In2GaSb3 (P-3m1, trigonal) / r2SCAN / volume: 26.6 Å³/atom
YHg (Pm-3m, cubic) / PBE / volume: 25.9 Å³/atom; vs measured: volume 24.96 Å³/atom (diffraction)
CoNi4Si10 (R-3m), +2% uniaxial strain along [0001], other dimensions held / GFN1-xTB (tight binding) / energy relative to the unstrained cell: 2.205 meV/atom / uniaxial stress, positive in tension: 1.971 GPa
Sc2GaN3 (I4/mmm, tetragonal), -2.4% axial strain in the [001] direction / PBEsol / volume: 10.6 Å³/atom
InGa3Al2N6 (Cm, monoclinic), +1% axial strain in the [010] direction / PBE / hole mass (harmonic mean over directions): 0.480 m_e / energy relative to the unstrained cell: 0.950 meV/atom / uniaxial stress, positive in tension: 2.532 GPa
CdMn2ZnSe4 (Pm, monoclinic) / HSE06 (remark: not the ground state) / calculated band gap: 1.52 eV
PbGeSi2N4O2 (P1, triclinic) / LDA / hole mass (harmonic mean over directions): 2.220 m_e
SrBiFeMnO6 (R3), -4.5% uniaxial strain along [0001], other dimensions held / LDA / largest spin moment on one atom: 3.705 μB